DFT results

When Mo₁₅Ta in Pm-3m, #221 is calculated with vdW-DF3-opt2, the N(E) within ~0.4 eV of EF is 0.611 states/eV per atom.

When Sc₅Sb₄O in Immm, #71 is calculated with r2SCAN, the atomic volume is 22.5 Å³ per atom.

We ran HSE06 on alpha-NiMoO4 in C2/m and found that its atomic volume is 12.2 Å³ per atom.

When MnIr2Sn4 in R-3m is calculated with r2SCAN (remark: not the ground state; doubtful: it relaxed to a cell whose proportions differ from the given one's by over 8%), the compression modulus is 101 GPa.

We ran HISS on AgAuMg in I4mm, #107 and found that its N(E) within ~0.2 eV of EF is 0.252 states/eV per atom and its average electron speed at the Fermi level is 13.98 10⁵ m/s.

When PtDySb in I-4m2, #119 (+1% uniaxial strain along [001]) is calculated with PBEsol, the unit cell dimension a is 4.606 Å, the cell length c is 6.623 Å, the density is 11.33 g/cm3, the mean nearest-neighbor separation is 2.837 Å, the shortest center-to-vertex distance in the Pt coordination polyhedron is 2.837 Å and the distance from Pt to its farthest first-shell neighbor is 2.837 Å.

We ran EAM (force field) on AlCuTi₂ in P2₁/m, #11 (remark: doubtful: it relaxed to a cell whose proportions differ from the given one's by over 8%; without LO-TO splitting) and found that its highest optical phonon frequency at Γ is 298 cm-1.

We ran r2SCAN on monoclinic zirconium(IV) oxide (+4.5% shear strain between [010] and [100]) and found that its strain energy Es is 9.775 meV/atom and its tangential stress is 5.850 GPa.

In the lab, RuLaBa2O6 (P-1) shows a volume of 15.59 Å³/atom (diffraction). We ran SevenNet-l3i5 (machine-learned potential) on RuLaBa₂O₆ in R-3, #148 and found that its atomic volume is 16.1 Å³ per atom.

When PtLa₄SeS₂ in P2/m, #10 is calculated with PET-MAD-S 1.6 (machine-learned potential), the atomic volume is 26.9 Å³ per atom.

When Sr2Au4AgSn3 in P-4m2 (+2% biaxial strain in the (001) plane, other dimensions held) is calculated with PBEsol, the calculated Eg is 0.00 eV.

We ran PET-OMAD-S (machine-learned potential) on AlIn₂P₂As in P3m1, #156 (remark: without LO-TO splitting) and found that its highest optical phonon frequency at Γ is 429 cm-1.

When Zn₃Pt in I4/mmm, #139 is calculated with r2SCAN+SOC, the calculated Eg is 0.00 eV.

We ran r2SCAN on silver orthothiophosphate in Pmn2₁, #31 (-3.6% uniaxial strain along [010]) and found that its me* is 0.24 m0.

We ran PBEsol on Al₂CoFe in P4/mmm, #123 and found that its unit cell dimension a is 2.831 Å, its cell length c is 5.676 Å, its density is 6.162 g/cm3 and its mean nearest-neighbor separation is 2.452 Å.

When Ag₂SrSeTe in P3m1, #156 (+3% biaxial strain in the (10-10) plane, other dimensions held) is calculated with PET-OMAD-S (machine-learned potential), the strain energy Es is 14.47 meV/atom and the mean in-plane stress (negative in compression) is 2.808 GPa.

When MoVSiC₃ in P3m1, #156 is calculated with PET-OMat-S (machine-learned potential), the G_Hill is 56.42 GPa, the E_VRH is 154.8 GPa, the elastic stiffness c11 is 291.9 GPa, the elastic stiffness c12 is 131.7 GPa, the elastic stiffness c13 is 155.8 GPa and the elastic stiffness c33 is 352.8 GPa.

When PdPtCaGe₂ in I-4m2, #119 is calculated with LDA (remark: doubtful: it includes the strain energy of another functional's geometry), the heat of formation is -0.76 eV/atom.

We ran HISS on In₅PdY₃ in P-62m, #189 and found that its N(E) within ~0.2 eV of EF is 0.234 states/eV per atom.

When MgCs₄As₂ in R-3m, #166 is calculated with mBEEF, the calculated Eg is 0.89 eV.

When Sc₂GeAt₂ in R-3m, #166 (-2% biaxial strain in the (0001) plane) is calculated with r2SCAN+D3(BJ), the unit cell dimension a is 3.971 Å, the cell length c is 31.69 Å, the density is 6.705 g/cm3, the mean nearest-neighbor separation is 2.852 Å, the shortest center-to-vertex distance in the Ge coordination polyhedron is 2.713 Å and the distance from Ge to its farthest first-shell neighbor is 2.713 Å.

We ran r2SCAN on ordered Sn₁.₅Ge₂.₅Pb₃ in Cm, #8 and found that its heat of formation is 0.16 eV/atom.

We ran LDA (VWN) on Pd₃Au in Cmmm, #65 (at 6 GPa) and found that its N(E) within ~0.2 eV of EF is 1.488 states/eV per atom and its average electron speed at the Fermi level is 2.775 10⁵ m/s.

We ran PBEsol on Ag₂BaSbSi in I4mm, #107 and found that its N(E) within ~0.2 eV of EF is 0.272 states/eV per atom.

We ran r2SCAN on Ti3Cu5 in P4/mmm and found that its heat of formation is -0.10 eV/atom.

We ran r2SCAN on alpha-Ga₄GeO₈ and found that its calculated Eg is 2.95 eV.

When Sn₄InPd in P4/mmm, #123 is calculated with PET-OMAD-S (machine-learned potential) (remark: without LO-TO splitting), the highest optical phonon frequency at Γ is 144 cm-1.

We ran PET-OMAD-S (machine-learned potential) on HfHgCuAgS₄ in I-4, #82 and found that its compression modulus is 69 GPa.

In experiments on AlO2 (Pnma), the volume is 9.87 Å³/atom (diffraction). We ran rev-vdW-DF2 on AlO₂ in P-1, #2 and found that its atomic volume is 11.5 Å³ per atom.

When PtMnO₄ in C2/m, #12 is calculated with BEEF-vdW, the G_Hill is 34.49 GPa, the E_VRH is 85.85 GPa, the largest single-site spin moment (m_max) is 2.922 μ_B and the νH is 0.244.

We ran DD-RSH-CAM on Cu₂KRb₃Sb₂ in Pm, #6 and found that its calculated Eg is 1.98 eV.

We ran PBEsol on Ni₄Ge in P-1, #2 (on the lattice of Pd4Ge) and found that its calculated Eg is 0.00 eV.